DFT results

## Sn2PbTe3 [P-3m1]
PET-OMAD-S (machine-learned potential) results
volume: 31.8 Å³ per atom

## perovskite ScGdO3, -2% uniaxial deformation along [001]
MACE-MPA-0 (machine-learned potential) results
volume: 12.7 Å³ per atom
experimental value: unstrained ScGdO3 (Pnma): volume 12.47 Å³/atom (diffraction)

## Ni3VSe4 [P-43m]
optB88-vdW results
lowest optical phonon at the zone centre (negative if imaginary): 66.10 cm⁻¹

## ZnCu2Cl4 [P-42m]
DFT (r2SCAN) results
volume: 21.5 Å³ per atom

## AuAgY2Ca2Te6 [Amm2]
DFT-PBEsol results
lowest optical phonon at the zone centre (negative if imaginary): 18.55 cm⁻¹

## TaCu3SeS2Te [Cm]
DFT (r2SCAN) results
energy of formation: -0.61 eV per atom

## Rb2LaScS4 [P2/m]
MACE-MPA-0 (machine-learned potential) results
lowest optical phonon at the zone centre (negative if imaginary): 57.67 cm⁻¹

## ordered AlAs0.5Sb0.5 [P3m1]
PET-OMAD-S (machine-learned potential) results
lowest optical phonon at the zone centre (negative if imaginary): 55.97 cm⁻¹

## L12 Pt3Ti [Pm-3m], +1% uniaxial deformation along [111]
DFT-PBEsol results
lowest optical phonon at the zone centre (negative if imaginary): 99.25 cm⁻¹

## Ni2PdWGe2 [P4mm]
hybrid DFT (HSE06) results
remark: without LO-TO splitting
top optical phonon: 294 cm⁻¹

## NbNi5 [F-43m], at 4 GPa
OFR2 results
density of states within about 0.2 eV of the Fermi level: 0.731 states/eV per atom

## Al2InP2Sb [Cm]
DFT-PBEsol results
volume: 24.6 Å³ per atom

## AuPd3Fe2 [P4/mmm]
hybrid DFT (HSE06) results
net moment: 1.27 μB per atom

## MgCdGe2BiAs3 [P1]
hybrid DFT (HSE06) results
hole mass (harmonic mean over directions): 0.091 m_e

## Ca3ZnAl3Ga2 [P-62m], on the lattice of Ca3ZnAl3Sn2
DFT (r2SCAN) results
mean distance to the nearest neighbour: 2.922 Å
mean distance from the Ga site to its 9 nearest neighbours: 3.046 Å

## HfTaSnSe6 [P3m1]
vdW-DF-cx results
volume: 23.8 Å³ per atom

## AgTi2B2 [Cmmm]
AM05 results
remark: doubtful: it includes the strain energy of another functional's geometry
energy of formation: -0.63 eV per atom

## GaAg2Sr [R-3m]
hybrid DFT (HSE06) results
density of states within about 0.2 eV of the Fermi level: 0.455 states/eV per atom
mean Fermi velocity: 7.295 10⁵ m/s

## Ba2H3Br [P-3m1]
optPBE-vdW results
volume: 22.1 Å³ per atom
experimental value: volume 21.56 Å³/atom (diffraction)

## Hf6N2O [P-31m], P = 5 GPa
DFT (r2SCAN) results
change in volume: -2.486 %

## GaAgSr2 [Amm2]
mBEEF results
theoretical band gap: 0.00 eV

## FeHCl6 [C2/m], P = 2 GPa
rVV10 results
highest zone-centre vibration of the computed cell: 957.3 cm⁻¹

## NiK4Sb2S8 [P-1], using the K4NiP2S8 cell parameters
DFT (r2SCAN) results
remark: without LO-TO splitting
top optical phonon: 414 cm⁻¹

## GaS [Pnnm]
RS-DDH results
theoretical band gap: 2.80 eV
experimental value: GaS (β): band gap 2.5 eV (indirect)